Computed values

cubic La2O3
functional: PBE+D3
lattice constant a: 11.340 Å
experiment: a = 11.36 Å (cubic)

phenakite-type Li2MoO4
functional: LAK
lattice constant a: 14.305 Å
lattice constant c: 9.532 Å
experiment: a = 14.338, c = 9.588 Å

half-Heusler MnIrSn
functional: LAK
lattice constant a: 6.241 Å
experiment: a = 6.182 Å (diffraction)

RbBa2P5O15 (space group No. 7)
functional: PBE
lattice constant a: 8.850 Å
lattice constant b: 7.457 Å
lattice constant c: 14.157 Å
cell angle β: 128.61 degrees

tetragonal CeC2 (space group I4/mmm)
functional: AM05
lattice constant a: 3.708 Å
lattice constant c: 6.254 Å
experiment: a = 3.87, c = 6.48 Å (C11, CaC2 type)

magnetite (Fe3O4) (space group Fd-3m)
functional: BLYP
lattice constant a: 8.479 Å
experiment: a = 8.396 Å (inverse spinel)

chalcostibite CuSbS2 (space group No. 62)
functional: vdW-DF3-opt2
lattice constant a: 6.077 Å
lattice constant b: 3.800 Å
lattice constant c: 14.371 Å
experiment: a = 6.016, b = 3.797, c = 14.499 Å (powder XRD, on the paper's own axes)

green phase BaDy2CuO5
functional: PBEsol
lattice constant a: 12.070 Å
lattice constant b: 5.618 Å
lattice constant c: 7.094 Å
experiment: a = 12.206, b = 5.673, c = 7.136 Å (diffraction, on the paper's own axes)

Cs2HgSn3S8 (space group No. 19)
functional: revPBE+D3
lattice constant a: 7.663 Å
lattice constant b: 12.104 Å
lattice constant c: 17.965 Å
experiment: a = 7.667, b = 12.341, c = 17.901 Å (293 K, diffraction, on the paper's own axes)

WCl4 (space group No. 12)
functional: r2SCAN+rVV10
lattice constant a: 11.727 Å
lattice constant b: 6.435 Å
lattice constant c: 8.112 Å
cell angle β: 131.33 degrees
experiment: a = 11.782, b = 6.475, c = 8.062 Å (single crystal, single-crystal X-ray diffraction, on the paper's own axes)

cubic Li2S
functional: rev-vdW-DF2
lattice constant a: 5.679 Å
experiment: a = 5.719 Å (fluorite)

Pb2NbO2(SeO3)2Cl (space group No. 4)
functional: BLYP
lattice constant a: 9.258 Å
lattice constant b: 5.575 Å
lattice constant c: 11.176 Å
cell angle β: 113.61 degrees

B2 RhGa (space group Pm-3m)
functional: HSEsol
lattice constant a: 2.974 Å
experiment: a = 3.01 Å (CsCl type)

Mg4Nb2O9 (space group No. 165)
functional: PBEsol
lattice constant a: 5.161 Å
lattice constant c: 13.984 Å
experiment: a = 5.161, c = 14.028 Å (diffraction)

C14 ScOs2
functional: PBE
lattice constant a: 5.213 Å
lattice constant c: 8.544 Å
experiment: a = 5.179, c = 8.484 Å (C14)

scheelite-type BaMoO4
functional: BEEF-vdW
lattice constant a: 5.689 Å
lattice constant c: 13.087 Å
experiment: a = 5.56, c = 12.76 Å (scheelite)

B19 TiPd (space group Pmma)
functional: BEEF-vdW
lattice constant a: 4.612 Å
lattice constant b: 2.815 Å
lattice constant c: 4.910 Å
experiment: a = 4.55 Å (powder, X-ray diffraction, on the paper's own axes)

beta-Bi2Mo2O9
functional: LAK
lattice constant a: 12.015 Å
lattice constant b: 10.956 Å
lattice constant c: 17.065 Å
cell angle β: 134.67 degrees

Pb2VO2(SeO3)2Cl (space group No. 4)
functional: revPBE
remark: it relaxed far from the starting structure
lattice constant a: 9.077 Å
lattice constant b: 5.462 Å
lattice constant c: 12.015 Å
cell angle β: 115.34 degrees
experiment: a = 8.333, b = 5.317, c = 10.71 Å (single crystal, 293 K, single-crystal X-ray diffraction, on the paper's own axes)

fluorite-type LuH2 (space group No. 225)
functional: BEEF-vdW
lattice constant a: 5.038 Å
experiment: a = 5.033 Å (fluorite type)

δ-NaAsSe2
functional: AM05
lattice constant a: 5.825 Å
lattice constant b: 24.872 Å
lattice constant c: 12.025 Å
experiment: a = 5.83, b = 24.27, c = 11.82 Å (diffraction, on the paper's own axes)

MnSn2 (space group No. 140)
functional: RPBE
lattice constant a: 6.778 Å
lattice constant c: 5.492 Å
experiment: a = 6.66, c = 5.44 Å (CuAl2 type, X-ray diffraction)

CrB (space group No. 63)
functional: r2SCAN-L
lattice constant a: 2.919 Å
lattice constant b: 7.814 Å
lattice constant c: 2.908 Å
experiment: a = 2.96, b = 7.81, c = 2.94 Å (diffraction, on the paper's own axes)

SmPO4 (space group P21/c)
functional: RPBE
lattice constant a: 6.445 Å
lattice constant b: 7.044 Å
lattice constant c: 8.212 Å
cell angle β: 125.21 degrees
experiment: b = 6.888 Å (diffraction, on the paper's own axes)

CdO (space group Fm-3m)
functional: r2SCANh
lattice constant a: 4.692 Å
experiment: a = 4.695 Å (cubic)

rock-salt YS (space group Fm-3m)
functional: r2SCAN+D3
lattice constant a: 5.498 Å
experiment: a = 5.496 Å (cubic)

Ca5(BO3)3F (space group No. 8)
functional: r2SCANh
lattice constant a: 8.111 Å
lattice constant b: 16.020 Å
lattice constant c: 3.529 Å
cell angle β: 100.77 degrees
experiment: a = 8.129, b = 16.051, c = 3.539 Å (diffraction structure determination, on the paper's own axes)

BaFe12O19 (space group No. 194)
functional: r2SCANh
lattice constant a: 5.876 Å
lattice constant c: 23.096 Å
experiment: a = 5.891, c = 23.206 Å (powder, XRD Rietveld refinement)

CuF (space group No. 216)
functional: revTPSS
lattice constant a: 4.790 Å

D022 TiAl3 (space group No. 139)
functional: revPBE+D3
lattice constant a: 3.770 Å
lattice constant c: 8.426 Å
experiment: a = 3.84, c = 8.596 Å (tI8)

HgIn2Se4 (space group I-4)
functional: SCAN
lattice constant a: 5.903 Å
lattice constant c: 11.656 Å
experiment: a = 5.764, c = 11.8 Å (defect chalcopyrite, 298 K)

hcp Ho (space group No. 194)
functional: revTPSS
lattice constant a: 3.549 Å
lattice constant c: 5.513 Å
experiment: a = 3.58, c = 5.62 Å (hexagonal)